Calculated properties

[LDA] tetragonal ZnAgCaSi2 (I-4m2, no. 119), +3% isotropic strain within the (001) plane (remark: doubtful): energy relative to the unstrained cell = 14.65 meV/atom
[LDA (VWN)] beta-BeO: calculated smallest direct gap = 7.166 eV; vs experiment: BeO (wurtzite, P63mc): band gap 10.6 eV
[r2SCAN] Mg2PN3 (Cmc21): static dielectric constant = 9.3
[EAM (force field)] Ni2PtPd (P4/mmm): volume = 12.8 Å³ per atom
[HSE06] AgAlSe2 (P-4m2): calculated smallest direct gap = 1.841 eV; vs experiment: AgAlSe2 (chalcopyrite, I-42d): band gap 2.55 eV
[PET-MAD-S 1.6 (machine-learned potential)] orthorhombic Lu3LaSe4F4 (Imm2, no. 44): formation energy = -3.12 eV per atom
[HSE06] cubic CdSiF6 (Fm-3m, no. 225) (remark: doubtful): hole mass (harmonic mean over directions) = 4.069 m_e
[r2SCAN] cubic GaCuPdIr (F-43m, no. 216), +2% isotropic strain within the (001) plane: lowest optical phonon at the zone centre (negative if imaginary) = 133.7 cm⁻¹